Calculated properties

| Formula | Space group | experiment | Functional | Remark | Result |
|---|---|---|---|---|---|
| CaSi2B2O8 | Pnma | - | r2SCAN | - | formation energy from the elements -3.0 eV atom⁻¹ |
| EuPO4 | P21/c | bulk modulus = 127 GPa (polycrystal) | PBE+D3 | - | incompressibility 103 GPa |
| spinel CdCr2Se4 | Fd-3m | bulk modulus = 81 GPa (powder, 300 K, synchrotron XRD in helium) | rev-vdW-DF2 | - | incompressibility 70 GPa |
| akimotoite (MgSiO3) | - | bulk modulus = 212 GPa (ilmenite, adiabatic) | revPBE+D3 | - | incompressibility 200 GPa |
| scheelite-type NaIO4 | I41/a, no. 88 | - | PBE0 | - | ε∞ 2.72 |
| thallium silver selenide (TlAgSe2) | P-31m, no. 162 | volume = 28.01 Å³/atom (diffraction) | r2SCAN-L | - | V/N 29 A^3/atom |
| α-KHF2 | I4/mcm, no. 140 | formation enthalpy = -219.98 kcal/mol (298 K) | r2SCANh | - | formation energy from the elements -2.4 eV atom⁻¹ |
| barium erbium copper oxide (BaEr2CuO5) | Pnma, no. 62 | volume = 13.40 Å³/atom (diffraction) | BLYP | - | V/N 14 A^3/atom |
| cubic spinel CdCr2O4 | - | electronic permittivity = 4.6 (cubic spinel, single crystal, infrared reflectivity fit) | revPBE | - | ε∞ 6.04 |
| potassium copper indium selenide (K2CuIn3Se6) | C2/c, no. 15 | - | PBE+D3 | - | formation energy from the elements -0.7 eV atom⁻¹ |
| CdCl2-type NiI2 | - | static permittivity = 6.2 (along c, infrared reflectivity) | BLYP | it relaxed far from the starting structure | low-frequency dielectric constant 6 |
| mullite-type BiMn2O5 | - | - | MS2 | - | formation energy from the elements -1.8 eV atom⁻¹ |